Calculations on Hg2S7SeZn6 (space group P3m1, No. 156) (-1% (11-20) biaxial strain) with Stillinger-Weber (force field) yield an energy relative to the unstrained cell of 1.747 meV/atom and a mean in-plane stress, positive in tension of -1.318 GPa.
With GW (G₀W₀@PBEsol), we obtain for orthorhombic germanium monosulfide a computed smallest direct gap of 1.750 eV. Experimentally, it has a smallest direct gap of 1.7 eV (single crystal, 20 K, photoreflectance).
With DFT-PBE, we obtain for CrFeLa2O6 (space group Fm-3m, No. 225) (remark: not the ground state) a density of states within about 0.2 eV of the Fermi level of 0.509 states/eV per atom, a spin polarisation near the Fermi level of 22.95 % and a largest spin moment on one atom of 3.792 μB.
With revTPSS, we obtain for CdPbSSe (space group R3m, No. 160) a hole mass (harmonic mean over directions) of 0.492 m_e.
With DFT-PBE, we obtain for baddeleyite-type hafnium dioxide a longest distance from O to its first shell of neighbours of 2.261 Å.
With GFN1-xTB (tight binding), we obtain for W3MoSe8 (space group Pmm2) (-1.5% biaxial strain in the (010) plane) (remark: doubtful: it relaxed to a cell whose proportions differ from the given one's by over 8%) a hole mass (harmonic mean over directions) of 0.921 m_e, an energy relative to the unstrained cell of 5.220 meV/atom and a mean in-plane stress, positive in tension of -3.008 GPa.
With DFT-PBEsol, we obtain for cubic vanadium monoxide (-3% (110) biaxial strain) a net magnetic moment of 0.0 μB/atom.
With PBE+D3(BJ), we obtain for ordered Ga0.5Al0.5P (space group P-4m2, No. 115) (remark: without LO-TO splitting) a highest zone-center phonon frequency of 441 cm-1.
With rev-vdW-DF2, we obtain for AsBN2 (space group R3m) a lowest optical phonon at the zone centre (negative if imaginary) of 13.25 cm⁻¹.
Calculations on AgCo2Cu2 (space group R-3m, No. 166) (+2.4% (0001) biaxial strain, out-of-plane dimension fixed) with PW91 yield a net magnetic moment of 0.7 μB/atom.
With DFT-PBEsol, we obtain for Cd2SSe (space group R-3m) a volume of 21 Å³/atom.
Calculations on Al3Ir (space group Pm-3m, No. 221) with DFT-PBEsol yield a density of states within about 0.2 eV of the Fermi level of 0.268 states/eV per atom, a mean Fermi velocity of 9.436 10⁵ m/s, a shear modulus (Hill average) of 66.43 GPa, a Young's modulus (Hill average) of 175.9 GPa, a Poisson's ratio (Hill average) of 0.324 and a longitudinal speed of sound in a polycrystal of 5.652 km/s.
With DFT-PBEsol, we obtain for Bi3Sr4 (space group I-43d, No. 220) (+1.2% strain applied along the [111] axis) a volume of 36 Å³/atom. Experiment gives unstrained Bi3Sr4 (I-43d) a volume of 36.81 Å³/atom (diffraction).
With SevenNet-l3i5 (machine-learned potential), we obtain for AlBN2 (space group P3m1, No. 156) (-2.4% (0001) biaxial strain) a volume of 8 Å³/atom.
With DFT-PBEsol, we obtain for SnSi3 (space group R3m) a volume of 23 Å³/atom.
Calculations on Ga6PSbSe4 (space group C2/m, No. 12) with rSCAN (remark: doubtful: it includes the strain energy of another functional's geometry) yield a formation energy of -0.3 eV/atom.